Computed values

rhombohedral Be2Zn3S4Se (#160), +0.8% uniaxial strain along [11-20] by PBEsol → volume 18 Å³/atom
tetragonal Pb2GaVO6 (#123), at 8 GPa by PBEsol → volume 11 Å³/atom
hexagonal HfNbN2 (#174) by PET-OMat-S (machine-learned potential) → volume 12 Å³/atom
cubic Li2AuSn (#216) by optB88-vdW → volume 18 Å³/atom [lab value: volume 16.68 Å³/atom (diffraction)]